First-principles data

PBE+D3(BJ) run on WSTe (Cm), uniaxial strain ∥ [100]: -0.8% finished: unit-cell parameter a = 13.46 Å, lattice parameter b = 3.337 Å, length of lattice vector c = 10.26 Å, density = 8.920 g/cm³, mean distance to the closest neighbouring atom = 2.501 Å, d_min(S–first shell) = 2.391 Å
PBE+U run on IrFe7O12 (C2/m) finished: unit-cell parameter a = 10.17 Å, lattice parameter b = 8.242 Å, length of lattice vector c = 7.197 Å, β angle of the conventional unit cell = 134.6 degrees
PBEsol run on ScAlO3 (Cm), uniaxial strain ∥ [001]: -3.6% finished: unit-cell parameter a = 12.77 Å, lattice parameter b = 3.105 Å, length of lattice vector c = 5.702 Å, density = 3.668 g/cm³, mean distance to the closest neighbouring atom = 1.855 Å, d_min(O–first shell) = 1.760 Å; vs observed: unstrained ScAlO3 (perovskite, Pnma): density = 4.28 g/cm³
PBE run on ordered InSb0.5As0.5 (P-4m2), pressurized to 4 GPa finished: unit-cell parameter a = 4.418 Å, length of lattice vector c = 6.245 Å, density = 5.806 g/cm³, mean distance to the closest neighbouring atom = 2.676 Å, mean bond length between the Sb site and its 4 nearest neighbours = 2.768 Å
PBEsol run on Cd3S2Se (Imm2) finished: unit-cell parameter a = 4.177 Å, lattice parameter b = 12.54 Å, length of lattice vector c = 5.907 Å, density = 5.156 g/cm³, mean distance to the closest neighbouring atom = 2.539 Å
PBE run on Tb6PdNi12Cd4 (Im-3m) finished: unit-cell parameter a = 9.235 Å
PBE run on Sm6Co2Ga (Immm) finished: unit-cell parameter a = 9.439 Å, lattice parameter b = 9.804 Å, length of lattice vector c = 10.04 Å
PBEsol run on Mn6MgInC2 (Fm-3m), without spin polarization finished: unit-cell parameter a = 7.624 Å, density = 7.385 g/cm³, mean distance to the closest neighbouring atom = 2.064 Å
PBE run on wurtzite GaN (P63mc), +1.2% biaxial strain in the (11-20) plane finished: unit-cell parameter a = 3.243 Å, length of lattice vector c = 5.307 Å, density = 5.808 g/cm³, mean distance to the closest neighbouring atom = 1.975 Å, d_min(Ga–first shell) = 1.975 Å, longest Ga bond length in the first coordination shell = 1.993 Å; vs observed: unstrained GaN (hexagonal, P63mc): density = 6.1 g/cm³ (293 K); unstrained GaN (wurtzite, P63mc): a = 3.188, c = 5.183 Å
PBE run on Ti2Sn3O10 (Cmm2) finished: unit-cell parameter a = 6.716 Å, lattice parameter b = 6.725 Å, length of lattice vector c = 15.69 Å, density = 5.734 g/cm³, mean distance to the closest neighbouring atom = 2.001 Å
r2SCAN+D3(BJ) run on LiOH (P4/nmm), biaxial ε∥ = +1%, (001) plane finished: unit-cell parameter a = 3.510 Å, length of lattice vector c = 4.032 Å, density = 1.601 g/cm³, mean distance to the closest neighbouring atom = 1.289 Å, d_min(Li–first shell) = 1.941 Å, longest Li bond length in the first coordination shell = 1.941 Å; vs observed: unstrained LiOH (P4/nmm): density = 1.45 g/cm³ (298 K); unstrained LiOH (tetragonal, P4/nmm): a = 3.56, c = 4.34 Å
r2SCAN run on Sr3HfTi2O9 (P4/mmm) finished: unit-cell parameter a = 3.994 Å, length of lattice vector c = 11.89 Å, density = 5.961 g/cm³, mean distance to the closest neighbouring atom = 2.128 Å
PBEsol run on Ga7N2P5 (R3m) finished: unit-cell parameter a = 3.671 Å, length of lattice vector c = 62.96 Å, density = 4.548 g/cm³, mean distance to the closest neighbouring atom = 2.185 Å, d_min(Ga–first shell) = 1.934 Å, longest Ga bond length in the first coordination shell = 2.347 Å
PBE run on Ru3MnO8 (C2/m), biaxial ε∥ = +3%, (001) plane finished: unit-cell parameter a = 9.295 Å, lattice parameter b = 6.280 Å, length of lattice vector c = 4.329 Å, density = 6.390 g/cm³, mean distance to the closest neighbouring atom = 1.945 Å, d_min(O–first shell) = 1.930 Å
PBE run on Ru4Co3 (R3), at 10 GPa finished: unit-cell parameter a = 6.807 Å, length of lattice vector c = 6.281 Å, density = 11.48 g/cm³, mean distance to the closest neighbouring atom = 2.513 Å, mean bond length between the Ru site and its 12 nearest neighbours = 2.578 Å
PBE+U run on CaLuCrO4 (Cmcm) finished: unit-cell parameter a = 5.365 Å, lattice parameter b = 11.62 Å, length of lattice vector c = 5.420 Å